r2SCAN+D3(BJ) run on Cd₃Al₃Sb₃SO₂ in Cm finished: E_form = -0.74 eV atom⁻¹
PET-OMat-S (machine-learned potential) run on GaAlP2 in P-4m2 finished: direction-averaged lattice contribution to the thermal conductivity at room temperature = 44.25 W/(m·K), lattice thermal conductivity κ⊥ (normal to c) at room temperature = 48.28 W/(m·K), lattice thermal conductivity parallel to c (300 K) = 36.20 W/(m·K), average κL at room temperature (isotopically pure) = 45.47 W/(m·K)
r2SCAN run on Au2InScSe3S in P1 finished: density = 6.899 g/cc, average nearest-neighbor distance = 2.455 Å, unit-cell parameter a = 4.375 Å, unit-cell edge length b = 6.811 Å, c lattice constant = 7.517 Å, average of the 4 shortest interatomic distances from the Au site = 2.691 Å
r2SCAN run on Rb₂ScGaBr₆ in R-3 finished: volume per atom = 34.7 Å³ per atom
PBEsol run on Hf₄AsSnN₂ in P-6m2 finished: electrical resistivity at 300 K = 17.1 μΩ-cm
AM05 run on Na₂GeBr₂Cl₂ in Cmmm, +3% uniaxial strain parallel to [010] (remark: without LO-TO splitting) finished: ω_max(Γ) = 202 cm⁻¹
r2SCAN run on BaIn2S2Se2 in Cccm finished: lowest optical phonon frequency at Γ (imaginary shown as negative) = 42.79 cm⁻¹, average high-frequency dielectric constant = 5.186, zero-frequency electronic refractive index (directional average) = 2.277
HISS+SOC run on KRhSe₂ in R3m finished: calculated Eg = 2.01 eV
PET-MAD-S 1.6+D3(BJ) (machine-learned potential) run on ScGaAlN₃ in I4mm finished: E_form = -1.31 eV atom⁻¹
PBEsol run on TiNb₄ in C2/m finished: B0 = 169 GPa
r2SCAN run on Sc₂Se₃ (scandium sesquiselenide) in Immm, +1% uniaxial strain parallel to [010] finished: calculated Eg = 1.02 eV [lab value: unstrained Sc2Se3 (Fddd): band gap 2.13 eV]
r2SCAN+rVV10 run on V₂Ni₃ in I4/mmm (remark: doubtful: it includes the strain energy of another functional's geometry) finished: E_form = -0.15 eV atom⁻¹
HSE06 run on FePtNi10 in C2/m, -0.8% uniaxial strain along [010] finished: volume per atom = 11.7 Å³ per atom
PBEsol run on Ca₃Pt₄Zn in I4/mmm finished: volume per atom = 18.1 Å³ per atom
PBEsol run on Sr₂HfSe₄ in Pbam finished: me* = 0.46 m_e
PBEsol run on AlSb (aluminium antimonide) in F-43m, -2% uniaxial strain parallel to [111] finished: lowest optical phonon frequency at Γ (imaginary shown as negative) = 314.4 cm⁻¹, direction-averaged lattice contribution to the thermal conductivity at room temperature = 39.81 W/(m·K), lattice thermal conductivity κ⊥ (normal to c) at room temperature = 40.24 W/(m·K), lattice thermal conductivity parallel to c (300 K) = 38.96 W/(m·K), average κL at room temperature (isotopically pure) = 40.61 W/(m·K) [lab value: AlSb (F-43m): thermal conductivity 60 W/(m K) (298 K, undoped); unstrained AlSb (F-43m): thermal conductivity 57 W/(m K) (300 K, handbook value); unstrained AlSb (sphalerite, F-43m): thermal conductivity 60 W/(m K) (300 K)]
HSE12+SOC run on Ti₃MoC₄ in R-3m finished: DOS near EF (about ±0.2 eV) = 0.162 states/eV per atom
r2SCAN run on K₂YRuO₆ in Fm-3m finished: Poisson's ratio from the Hill-averaged bulk and shear moduli = 0.267, aggregate compressional wave velocity VP = 7.226 km/s, transverse elastic wave velocity in the polycrystal = 4.072 km/s, Debye temperature from elastic wave velocities = 561.1 K
r2SCAN run on SnSSe in I2₁2₁2₁ finished: lowest optical phonon frequency at Γ (imaginary shown as negative) = 42.50 cm⁻¹
SevenNet-l3i5 (machine-learned potential) run on Sc₆CoPtCu₄ in C2/m finished: polycrystalline shear modulus in the Voigt-Reuss-Hill approximation = 33.09 GPa, Hill-averaged Young's modulus = 89.73 GPa, highest Γ-point phonon frequency of the simulation cell = 236.7 cm⁻¹, alloy formation enthalpy from the Cmmm parent compounds Sc₃CoCu₂ and Sc₃PtCu₂ = 3.562 meV atom⁻¹, Poisson's ratio from the Hill-averaged bulk and shear moduli = 0.356, aggregate compressional wave velocity VP = 4.851 km/s
BEEF-vdW run on TaNb₂Ti₂N₅ in P3m1 finished: DOS near EF (about ±0.2 eV) = 0.537 states/eV per atom
PET-MAD-S 1.6+D3(BJ) (machine-learned potential) run on ordered LaSe₀.₇₅S₀.₂₅At in Cm finished: lowest optical phonon frequency at Γ (imaginary shown as negative) = 32.79 cm⁻¹
r2SCAN run on Pt3HgO6 in Cmmm finished: E_form = -0.63 eV atom⁻¹
PBEsol run on VWIrAu in Pmmm finished: volume per atom = 14.6 Å³ per atom